Computed values

DFT (PBEsol) run on LuYNi2In in Amm2 finished: volume = 19.1 Å³/atom
optB88-vdW run on WTe2 in R3m finished: volume = 27.1 Å³/atom
DFT (r2SCAN) run on LiPd2Sn in Fm-3m, No. 225 finished: volume = 15.6 Å³/atom [experimental value: volume 15.36 Å³/atom (diffraction)]
rev-vdW-DF2 run on NiCu2 in I4/mmm, No. 139 finished: volume = 11.4 Å³/atom